Calculated properties

We ran PBE on Ba<sub>2</sub>MnVO<sub>6</sub> (Pmm2) and found that its computed energy gap is 0.00 eV. We ran HSE06@PBE on CsSrI3 (Pm-3m) and found that its computed energy gap is 4.49 eV. When sodium bromide (Pm-3m) is calculated with PBE, the computed energy gap is 2.92 eV. Experimentally, NaBr (NaCl structure, Fm-3m) has a band gap of 7.5 eV. We ran LDA on SnGe<sub>2</sub>S<sub>3</sub> (I4/mmm) and found that its min. optical phonon freq. at Γ (imag. as negative) is -109.5 1/cm. We ran MACE-MPA-0 (machine-learned potential) on ScAlN2 (Imma) and found that its relative energy E<sub>rel</sub> (reference: P4/mmm ordering) is -73.51 meV per atom. When Ta<sub>2</sub>Si<sub>3</sub>C<sub>5</sub> (R3m) is calculated with PET-OMat-S (machine-learned potential), the min. optical phonon freq. at Γ (imag. as negative) is 68.80 1/cm. When W<sub>2</sub>MoPd<sub>3</sub>Si<sub>3</sub> (I4mm) is calculated with MS2 (remark: doubtful: it includes the strain energy of another functional's geometry), the enthalpy of formation is 0.02 eV atom⁻¹. When NiMnSb (I-4m2) is calculated with LDA (remark: not the ground state), the DOS within ~0.4 eV of E<sub>F</sub> is 0.621 states/eV per atom and the largest atomic spin magnetic moment is 3.346 Bohr magnetons. Experimentally, NiMnSb (F-43m) has an ordered moment of 3.85 μB (for Mn, XMCD sum rules). When SrInVO<sub>4</sub> (I4mm) (in the unit cell of SrInCrO<sub>4</sub>) is calculated with r²SCAN, the average nearest-neighbor distance is 1.998 angstrom and the average distance from the V site to its 6 nearest neighbors is 1.900 angstrom. We ran PBEsol on AgCu2Ga (P4/mmm) (+1% biaxial strain in the (001) plane) (remark: doubtful) and found that its strain energy E<sub>s</sub> is 0.710 meV per atom. When Hf2ZrNbO8 (C222) is calculated with PBEsol, the average volume per atom is 13.7 Å3/atom. We ran PBE on CoSn<sub>2</sub>Si (Cmce) and found that its magnetic moment per atom is 0.00 μB/atom. We ran r²SCAN+D3(BJ) on NaCl-type strontium selenide and found that its Voigt-Reuss-Hill Poisson ratio ν<sub>VRH</sub> is 0.228, its longitudinal sound velocity v<sub>l</sub> (polycrystalline) is 4.399 km/s, its v<sub>t</sub> (polycrystal) is 2.611 km/s and its θ<sub>D</sub> from the mean sound velocity is 275.8 K. We ran r²SCAN on Ta6CAsN4 (Pm) (+3% uniaxial strain along [100]) and found that its DOS within ~0.4 eV of E<sub>F</sub> is 0.194 states/eV per atom. When ZrSn3C4 (P-43m) (+1.5% uniaxial strain along [001]) is calculated with HSE06@PBE, the computed minimum direct band gap is 2.996 eV. When Sn<sub>2</sub>GeSi (Pmm2) (ε<sub>biax</sub> = +2% in the (001) plane, all other strains zero) is calculated with PBE, the min. optical phonon freq. at Γ (imag. as negative) is 61.99 1/cm.